Task: estimate the HSE06@PBE result for CdHg5Te6 (C2) (+1% biaxial strain in the (001) plane).
Answer: calculated Eg 1.06 eV

Q: What does PW91 give for HfZrPtP (P21/m)?
A: The average volume per atom is 18.3 Å^3/atom.

Q: What does DFT-r2SCAN give for cubic Al4PAs3 (P-43m) (+1% strain applied along the [001] axis)?
A: The average volume per atom is 22.4 Å^3/atom.

Q: What does DFT-PBE give for cubic InAuCs2Br6 (Fm-3m)?
A: The average volume per atom is 34.9 Å^3/atom.

Q: What does DFT-PBEsol give for rhombohedral BiNbLi2O6 (R3) (+1.5% equibiaxial strain in (0001))?
A: The calculated lowest direct band-gap energy E_dir is 1.591 eV.

Q: What does DFT (LDA) give for cubic AlMg (Fd-3m) (remark: doubtful: it includes the strain energy of another functional's geometry)?
A: The energy per atom referenced to the R-3m atomic arrangement is 11.81 meV atom⁻¹.

Task: estimate the rev-vdW-DF2 result for monoclinic MoWS2Se2 (Pm) (+3% equibiaxial strain in (001)).
Answer: elastic strain energy 24.59 meV atom⁻¹ and average in-plane stress (tensile positive) 6.640 GPa

Task: estimate the DFT-PBEsol result for trigonal AlBaGeH (P3m1) (-0.75% strain applied along the [0001] axis).
Answer: strain averaged over the two transverse directions 0.124 %

Task: estimate the DFT-PBEsol result for cubic AlCuCoIr (F-43m) (remark: without LO-TO splitting).
Answer: highest optical phonon frequency at Γ 334 1/cm

Task: estimate the MACE-MPA-0 (machine-learned potential) result for TiIn3O6 (R3).
Answer: ΔEf -2.01 eV per atom

Measurements on CuCl (P63mc) find a = 3.91, c = 6.42 Å (wurtzite, high-temperature phase). Measurements on CuCl (phase not stated) find a density of 4.14 g/cm³ (cubic crystals).
Task: estimate the DFT-PBE result for wurtzite CuCl (P63mc).
Answer: length of lattice vector a 3.814 Å, c lattice constant 6.319 Å, D_calc 4.130 g cm⁻³ and mean nearest-neighbor separation 2.330 Å

Q: What does PBE+D3(BJ) give for VSe2 (P-3m1) (+6.75% shear strain between [11-20] and [1-100]) (remark: doubtful)?
A: The elastic strain energy is 14.79 meV atom⁻¹.

Q: What does DFT-PBEsol give for Ge3SnZr2O9 (Cmmm) (at 12 GPa) (remark: doubtful)?
A: The mh* (harmonic average over directions) is 1.399 m0.

Task: estimate the DFT-PBEsol result for Mg6S2Se3Te (P3m1).
Answer: effective mass of electrons 0.21 m0

Task: estimate the DFT-PBEsol result for cubic NbZrBaKO6 (F-43m).
Answer: effective mass of electrons 0.48 m0

Task: estimate the PBE+U result for tetragonal RuVCa3O7 (I4mm).
Answer: ΔEf -2.67 eV per atom

Q: What does PET-OMAD-S (machine-learned potential) give for orthorhombic InSbAlAs3 (Imm2)?
A: The ΔEf is 0.02 eV per atom.

Task: estimate the RPBE result for cubic SnAgLi2 (Fm-3m) (remark: without LO-TO splitting).
Answer: highest optical phonon frequency at Γ 308 1/cm

Task: estimate the DFT (LDA) result for tetragonal TiVCN (P4/mmm) (-1% strain applied along the [001] axis).
Answer: density of states N(E) averaged over approximately EF ± 0.2 eV 0.506 states/eV per atom, ⟨vF⟩ 5.135 10⁵ m/s and uniaxial stress (+ tensile, − compressive) -7.109 GPa

When HfO2 (amorphous) is measured, the band gap is 5.7 eV (electron energy loss spectroscopy).
Q: What does DFT-HSE06 give for tetragonal HfO2 (P42/nmc)?
A: The calculated Eg is 6.34 eV.

Task: estimate the DFT-PBEsol result for TiTaW (Imma) (-3.6% uniaxial strain along [001]).
Answer: density of states N(E) averaged over approximately EF ± 0.2 eV 0.906 states/eV per atom, elastic strain energy 13.45 meV atom⁻¹ and uniaxial stress (+ tensile, − compressive) -7.190 GPa

Q: What does r2SCAN+D3(BJ)-ATM give for hexagonal CuNa2LiTe2 (P-6m2)?
A: The effective mass of electrons is 0.13 m0.

Experimentally, unstrained Ag3LiO2 (Ibam) has a volume of 14.10 Å³/atom (diffraction).
Q: What does DFT-PBE give for orthorhombic Ag3LiO2 (Ibam) (+1% equibiaxial strain in (001))?
A: The average volume per atom is 14.7 Å^3/atom.

Q: What does DFT-r2SCAN give for orthorhombic Zr3HfSe8 (Cmmm) (remark: doubtful: the cells may differ in a second way, such as a distortion that only some of them made, so their differences needn't come from the stated change)?
A: The length of lattice vector a is 9.716 Å and the c lattice constant is 4.408 Å.